- Y10PN (space group P2/m): optB88-vdW volume 28.4 Å3/atom
- L12 TiRh3, ε_[001] = +3%, uniaxial: rMS-RPBEl volume 14.1 Å3/atom; vs expt.: unstrained TiRh3 (Pm-3m): volume 13.96 Å³/atom (diffraction)
- Hg2Ge2N3As (space group C2): revPBE0 volume 17.0 Å3/atom
- La5P4As (space group Immm): DFT-r2SCAN volume 28.3 Å3/atom
- ZnSiAs2 (space group R3m), -1% biaxial strain in the (11-20) plane: HSE12 volume 21.6 Å3/atom
- Ba2PCl (space group R-3m): rSCAN volume 35.4 Å3/atom; vs expt.: volume 35.15 Å³/atom (diffraction)
- SiSn (space group P-6m2), under 1 GPa pressure: GFN1-xTB (tight binding) volume 26.9 Å3/atom
- Sn2PtSe3S3 (space group P1): rVV10 volume 24.1 Å3/atom
- W2Mo2S7Se (space group P3m1), +0.75% biaxial strain parallel to (0001): PET-OMAD-S+D3(BJ) (machine-learned potential) volume 16.9 Å3/atom
- Mg2STe (space group I-42d): vdW-DF-C09 volume 28.1 Å3/atom
- In4BP2As3 (space group R3m): DFT-r2SCAN volume 24.5 Å3/atom
- CaZr2Ni2 (space group I4/mmm): r2SCAN+rVV10 volume 20.0 Å3/atom
- Cu3SbS4 (space group P-43m), ε_[111] = -2.4%, uniaxial: optB88-vdW volume 20.2 Å3/atom; vs expt.: unstrained Cu3SbS4 (I-42m): volume 19.49 Å³/atom (diffraction)
- NaLa2TaO6 (space group P21/c): r2SCAN+SOC volume 13.9 Å3/atom
- TiZrMo2Si2 (space group I4mm): N12 volume 16.0 Å3/atom
- Ba2HfZrN4 (space group I-4): DFT-PBEsol volume 18.7 Å3/atom
- BaPdZn2 (space group R-3m): MACE-MPA-0 (machine-learned potential) volume 25.1 Å3/atom
- PtNiCu2 (space group Pmm2): PET-OMat-S (machine-learned potential) volume 12.6 Å3/atom
- Ta3Al2 (space group P4/mbm): DFT-r2SCAN volume 16.8 Å3/atom
- CaSnF6 (space group P312), at 4 GPa: DFT (LDA) volume 13.0 Å3/atom
- InAu2Sb (space group Pm), ε_[010] = -1.5%, uniaxial: DFT-r2SCAN volume 22.1 Å3/atom
- hafnon (hafnium(IV) silicate), +1% biaxial strain parallel to (110): DFT-HSE06 volume 10.9 Å3/atom; vs expt.: unstrained HfSiO4 (I41/amd): volume 10.73 Å³/atom (diffraction)
- Bi2STeCl2 (space group P3m1), ε_[0001] = +1%, uniaxial: PET-MAD-S 1.6+D3(BJ) (machine-learned potential) volume 30.5 Å3/atom
- K2TeCl4 (space group I4/mmm): DFT-r2SCAN volume 31.3 Å3/atom
- Au5BiF8 (space group C2/m): DFT-PBEsol volume 16.0 Å3/atom
- HfTi2Pt4P4 (space group I-42m): PET-MAD-S 1.6 (machine-learned potential) volume 17.8 Å3/atom
- lutetium monosilicide (space group Cmcm): DFT-PBEsol volume 19.4 Å3/atom
- Ta2Nb4C3 (space group P3m1): DFT-r2SCAN volume 14.0 Å3/atom
- Sn5Ge4Pb3 (space group P3m1): DFT-PBEsol volume 32.1 Å3/atom
- MgZn5S6 (space group P3m1): DFT-PBEsol volume 19.7 Å3/atom
- rhombohedral germanium(II) telluride, under 1 GPa pressure: PET-MAD-S 1.6 (machine-learned potential) volume 27.0 Å3/atom; vs expt.: GeTe (Fm-3m) at ambient pressure: volume 27.27 Å³/atom (diffraction)
- In4BAs5 (space group Imm2): DFT-PBEsol volume 24.7 Å3/atom